Simulation summary

Mo4Nb3Ta (P4/mmm) was studied in PBEsol, where its bulk modulus K equals 236 GPa.

B5N4Sb (I-4) was studied in PBEsol, where its elastic stiffness coefficient c13 equals 136.3 GPa, its elastic stiffness coefficient c33 equals 496.3 GPa, its elastic stiffness coefficient c44 equals 246.6 GPa, its Hill-averaged Poisson ratio equals 0.169, its empirical-model Hv equals 31.37 GPa and its longitudinal wave speed cL in a polycrystal equals 10.32 km/s.

Ge3PbTe8 (P422) was studied in PET-MAD-S 1.6 (machine-learned potential), where its atomic volume equals 29.5 Å3/atom.

Within r2SCAN, In3AlP4 (I-42m) (-0.8% biaxial strain in the (100) plane) is found to have a static dielectric constant of 11.7.

Within rVV10, Ga4BrCl3 (Cm) is found to have a ΔEf of -0.86 eV per atom.

Al3BInSb5 (R3m) was studied in optB88-vdW (remark: doubtful: it includes the strain energy of another functional's geometry), where its ΔEf equals 0.05 eV per atom.

In2Ga4PAs5 (Pmm2) (-3.6% uniaxial strain along [001]) was studied in GW (G0W0@r2SCAN), where its calculated smallest direct gap equals 1.089 eV.

When unstrained TeO3 (R-3c) is measured, the volume is 11.35 Å³/atom (diffraction). beta-tellurium trioxide (-1.6% equibiaxial strain in (10-10)) was studied in rMS-RPBEl, where its atomic volume equals 11.9 Å3/atom.

CsPZn (P63/mmc) was studied in PET-OMat-S (machine-learned potential), where its atomic volume equals 29.2 Å3/atom.

Within BEEF-vdW, PbS3TeZn3 (Pm) is found to have a ΔEf of -0.59 eV per atom.

Ag2HgGeTe2Se2 (C2) was studied in PBEsol, where its bulk modulus K equals 43 GPa.

Within HSE06, Pd2AuZn6 (P-62m) is found to have a calculated band gap of 0.00 eV.

AlAu2Zr (P63/mmc) was studied in PBEsol, where its atomic volume equals 18.1 Å3/atom.

Within SG4, Ag2GeHgTe4 (I-4) (-0.75% equibiaxial strain in (001)) is found to have a strain energy Es of 0.420 meV per atom and an average in-plane stress (σxx + σyy)/2 (tensile > 0) of -0.285 GPa.

Within BEEF-vdW, Ta2Nb2CN (P3m1) is found to have a DOS within ~0.2 eV of EF of 0.401 states/eV per atom.

Within MACE-MPA-0 (machine-learned potential), HgLi2SeSnTe3 (Cm) is found to have a ΔEf of -0.55 eV per atom.